Formula & Space group & Case & Method & Remark & Result & experiment \\
\hline
BaLu$_2$O$_4$ & Cmcm & - & DD-r2SCANH with spin-orbit coupling & - & calculated band gap 5.40 eV & - \\
CdGa$_4$Sb$_4$Se & R3m & (11$\bar{2}$0) slab & r2SCAN+rVV10 & - & ionization energy 4.92 eV & - \\
Pb$_3$Te$_4$ & R$\bar{3}$m & (11$\bar{2}$3) slab & r2SCAN+rVV10 & - & work function 4.69 eV & - \\
aluminium vanadate (AlVO$_4$) & P3$_1$21 & - & HSE06 & - & calculated least direct gap 5.25 eV & - \\
HfZr$_3$ & P$\bar{6}$m2 & - & r2SCAN & - & density 8.10 g/cm³; energy above competing phases 33 meV/atom; cohesive energy 5.86 eV/atom; states at Fermi level 0.72 per eV per atom & - \\
1T-germanium ditelluride & - & - & r2SCAN+rVV10 & - & volume 28.4 Å³ per atom & - \\
ZnBeSi$_2$N$_4$ & Pc & - & HSE06 & - & calculated least direct gap 6.13 eV & - \\
Cd$_2$Sn$_2$SbP$_3$ & C2 & - & r2SCAN+rVV10 & - & magnetic moment 0.00 μB per atom & - \\
Ho$_2$Mn$_2$C$_3$ & C2/m & - & r2SCAN+DMFT at 600 K with a fixed double counting & with mostly assumed scattering & paramagnet's power factor at 600 K by DMFT 0.1 μW/(cm K²); paramagnet's electronic thermal conductivity at 600 K by DMFT 13.9 W/(m K) & - \\
cesium silver bismuth chloride double perovskite & Fm$\bar{3}$m & (100) slab & r2SCAN+rVV10 & - & surface energy 0.32 J/m² & - \\
RaTaSe$_3$ & P6$_3$/mmc & - & r2SCAN+rVV10 & - & volume 27.0 Å³ per atom & - \\
AcPt$_3$ & Pm$\bar{3}$m & - & r2SCAN & - & root-mean-square Fermi velocity 5.95 10⁵ m/s; plasma frequency along a 5.01 eV; plasma frequency along b 5.01 eV; plasma frequency along c 5.01 eV & - \\
Hf6CN5 & C2/m & - & r2SCAN & - & volume 11.8 Å³ per atom & - \\
scandium monoselenide (ScSe) & P6$_3$/mmc & - & r2SCAN+rVV10 & - & volume 20.4 Å³ per atom & ScSe (Fm-3m): volume = 20.09 Å³/atom (diffraction) \\
CdTi$_2$O$_5$ & Cmcm & gap: HSE06, wavelength: 589, thickness: 500 & r2SCAN with independent particles and HSE06's gap, at long wavelengths & - & long-wave refractive index by independent particles 1.91; long-wave birefringence by independent particles 0.162 & - \\
zinc chromate (ZnCrO$_4$) & Cmcm & - & G₀W₀@r2SCAN & - & calculated least direct gap by G0W0, before the exciton 3.86 eV & - \\